First-principles data

At the DD-RSH-CAM level, Sc3InAl2N6 (C2/m, monoclinic) shows a theoretical widest gap in the density of states around EF of 2.837 eV and a theoretical HOMO-LUMO gap of 2.837 eV.
At the r²SCAN level, Mg2La3C (P2/m) (remark: doubtful: the average over energy may be far from the value at the Fermi level itself, and can even change the other way) shows a N(E) within ~0.4 eV of EF of 0.826 states/eV per atom.
According to HSE06, a (110) slab of Sc2CuS (ca. 10 Å thick, in the ordered crystal's own setting, outermost Sc sites occupied by Y) has a N(E) within ~0.2 eV of EF of 0.541 states/eV per atom.
At the r²SCAN+D3(BJ) level, ordered AgGaS0.5Se1.5 (C2, monoclinic) shows an average volume per atom of 23 Å³/atom.
According to MACE-MPA-0 (machine-learned potential), Ta4SbS7 (C2/m, monoclinic) (near configuration) (remark: doubtful: it includes the strain energy of another functional's geometry) has a pair association energy (negative favors association) of 1.018 eV.
According to PBEsol, the Y2ZrSb3 (001) surface (I4/mmm, tetragonal) (9.0 Å thick film) has a N(E) within ~0.2 eV of EF of 0.362 states/eV per atom.
According to PET-MAD-S 1.6 (machine-learned potential), the TiBi2 (100) surface (Fddd, orthorhombic) (8.6 Å thick film) has a surface energy of 0.7 J/m2.
According to PBEsol, a (101) slab of Rh5Al (parent-cubic {331} orientation, with a thickness of about 11 Å) has an E_vac − EF of 4.7 eV.
According to SOGGA, the La6GeSe5 (010) surface (C2/m, monoclinic) (19.3 Å thick film) has an E_vac − EF of 2.5 eV.
According to HSE06, the Pt5Ag (110) surface (P4/mmm, tetragonal) (3.9 Å thick film) has an E_vac − EF of 5.6 eV.
At the optB86b-vdW level, the (110) surface of FeSi2 (P4/mmm) (7.6 Å film) (remark: doubtful: it includes the strain energy of another functional's geometry) shows a surface energy of 2.0 J/m2.
According to PET-OMAD-S (machine-learned potential), Ti2HfCN2 (P-3m1) has a G_VRH of 169.8 GPa, a Young's modulus E in the Hill approximation of 415.1 GPa, an elastic modulus C11 of 470.8 GPa, an elastic modulus C12 of 128.7 GPa, an elastic modulus C13 of 154.5 GPa and an elastic modulus C33 of 427.8 GPa.
At the r²SCAN level, the (110) surface of PbCO2Cl (C2/m) (16.6 Å film) shows a surface energy of 0.2 J/m2.
At the PBEsol level, the Pd4Te (001) surface (P-42_1c, tetragonal) (5.7 Å thick film) shows a N(E) within ~0.2 eV of EF of 0.860 states/eV per atom.
According to MACE-MPA-0 (machine-learned potential), tI32-BaGe3 has a G_VRH of 21.73 GPa, a Young's modulus E in the Hill approximation of 56.23 GPa, an elastic modulus C11 of 82.36 GPa, an elastic modulus C12 of 26.09 GPa, an elastic modulus C13 of 28.56 GPa and an elastic modulus C33 of 77.63 GPa.
According to r²SCAN, the SrNi2Si2 (101) surface (I4/mmm, tetragonal) (3.7 Å thick film) has an average nearest-neighbor distance ⟨dNN⟩ of 2.330 Å, a vertical distance between the film's topmost and bottommost nuclei of 2.925 Å and a shortest interatomic distance of 2.174 Å.
In experiments on GeS (Pnma), the electron affinity is 4.11 eV (photoemission ionisation energy minus band gap). According to r²SCAN+rVV10, a 2D sheet of GeS (P6_3mc, hexagonal) (3-layer) (remark: doubtful) has an E_vac − E_CBM of 5.3 eV.
According to HSE06+D3(BJ), a neutral Pt monovacancy (V(Pt)) (site 1 of 2) in TaPt3Se8 (P-3m1, trigonal) (calculated in a cell of 36 atoms) has a N(E) within ~0.4 eV of EF of 0.331 states/eV per atom.
According to HSE06, the SrCuMnSe3 (110) surface (Cmcm, orthorhombic) (11.2 Å thick film) (remark: doubtful: it includes the strain energy of another functional's geometry) has a surface energy of 0.4 J/m2.
At the LDA level, Bi substituting for Y in YB6 (Pm-3m) (1 in 8) shows a N(E) within ~0.4 eV of EF of 0.189 states/eV per atom.
At the WC level, Ni9HfTi8 (P31m, trigonal) (remark: doubtful: it includes the strain energy of another functional's geometry) shows a ΔEf of -0.4 eV per atom.
According to r²SCAN, ordered K1.5Na1.5Bi (P3m1, trigonal) has a harmonic average of the effective mass of holes over crystal directions of 0.558 mₑ.
At the PBEsol level, an Au substitutional on Mg (Au(Mg)) (site 2 of 3) in Mg3MoO6 (R3, rhombohedral) (dopant: Au, 16.7%) shows a net spin magnetization integrated over the cell of 1 μB and a largest atomic spin magnetic moment of 0.315 μB.
At the PBEsol+DMFT level, a Ge substitutional on In (Ge(In)) in InNbO4 (Pnc2, orthorhombic) (substituted fraction x = 1/4) shows a largest paramagnetic-state d-shell local moment at long times of 0.182 μB and a maximum short-time (τ = 0) d-shell moment of 1.369 μB.
At the PBEsol level, a neutral Ba monovacancy (V(Ba)) in ordered BaCu2Sn0.5Ge1.5 (P-4m2, tetragonal) (calculated in a cell of 30 atoms) (remark: doubtful: it relaxed to a cell whose proportions differ from the given one's by over 8%) shows a N(E) within ~0.4 eV of EF of 0.505 states/eV per atom.
According to PET-MAD-S 1.6 (machine-learned potential), a sheet of Hf2S2TeSe has a mixing enthalpy ΔH_mix with respect to HfSTe and HfSSe in the same 2D structure of -0.178 meV/atom.
According to MVS, Mg2AgGeTe4 (I-42m) has a N(E) within ~0.4 eV of EF of 0.307 states/eV per atom.
According to HSE06, neutral antisite C on the Au sublattice (C(Au)) in KAuC2 (P4/mmm, tetragonal) (calculated in a cell of 32 atoms) (remark: doubtful: the run may have ended in a false, metastable or unconverged electronic or spin state) has a theoretical widest gap in the density of states around EF of 0.874 eV and a theoretical HOMO-LUMO gap of 0.000 eV.
According to r²SCAN, CrMoB2 (Amm2) has a N(E) within ~0.4 eV of EF of 0.541 states/eV per atom and an excess enthalpy over a mechanical mixture of Cmcm CrB and Cmcm MoB of 32.80 meV/atom.
At the r²SCAN+D3(BJ) level, TaIrSi (Pnma, orthorhombic) shows a N(E) within ~0.4 eV of EF of 0.261 states/eV per atom.
At the LDA level, YSc5AlN7 (Cm, monoclinic) shows a theoretical HOMO-LUMO gap of 0.082 eV.
At the r²SCAN+rVV10 level, neutral antisite Fe on the Sr sublattice (Fe(Sr)) in cubic perovskite SrFeO3 (Pm-3m, cubic) (calculated in a cell of 35 atoms) shows a N(E) within ~0.4 eV of EF of 0.227 states/eV per atom, a spin polarization P close to the Fermi level of -15.02 %, a net spin magnetization integrated over the cell of 32.76 μB and a largest atomic spin magnetic moment of 3.863 μB.